crystal  symmetry  case  method  remark  result  measured
RaIrPtO6  P312  -  GGA-PBEsol  -  net magnetic moment μ 0.11 μB per atom  -
YCuSi  #129  at 1.5 gigapascals  TM  -  volume 17.6 Å³/atom  YCuSi (P63/mmc) at ambient pressure: volume = 18.49 Å³/atom (diffraction)
HgPb4Se5  #166  -  r²SCAN  -  volume 28.2 Å³/atom  -
CoCu7  #225  -  HSE  not the ground state; doubtful  volume 12.1 Å³/atom  -
Zn2SnSiSb4  #82  -  GGA-PBEsol  -  formation energy per atom 0.03 eV atom⁻¹  -
Mn4CoGa  #12  -  GGA-PBEsol  doubtful  density of states within about 0.2 eV of the Fermi energy 0.877 states/eV per atom; spin polarization P close to the Fermi level -6.85 %; highest spin moment of any atom 1.971 Bohr magnetons  -
HfInTe2  #166  -  GGA-PBEsol  -  density of states within about 0.2 eV of the Fermi energy 0.540 states/eV per atom; mean Fermi velocity ⟨vF⟩ 6.281 10⁵ m/s  -
CsLaSTe  R3m  -1.2% biaxial strain in the (0001) plane  GGA-PBEsol  -  strain energy 2.304 meV/atom; mean in-plane normal stress in the tension-positive convention -0.764 GPa  -
L12 Fe3Al  Pm-3m  -  HSE  doubtful: it includes the strain energy of another functional's geometry  formation energy per atom -0.10 eV atom⁻¹  Fe3Al (Fm-3m): formation enthalpy = -78 kJ/mol (assessed experimental data)
Ti4AuAsC2  #187  -  GGA-PBEsol  -  density of states within about 0.2 eV of the Fermi energy 0.694 states/eV per atom  -
Ga5As2P3  #119  -  GGA-PBEsol  -  theoretical band gap 1.18 eV  GaAs0.4P0.6 (alloy, F-43m): band gap = 2.1 eV (300 K)
C3I3P3  #167  at 3 gigapascals  r²SCAN+D3(BJ)  -  average electron effective mass 0.52 m_0  -